Within HSE, barium substituting for calcium (Ba_Ca) in orthorhombic CaO3Ti (1-in-8 replacement) is found to have a computed widest gap near the Fermi level of 3.854 eV and a computed gap between filled and empty levels of 3.854 eV. In the lab, undoped CaO3Ti (orthorhombic perovskite, Pnma) shows a band gap of 3.5 eV.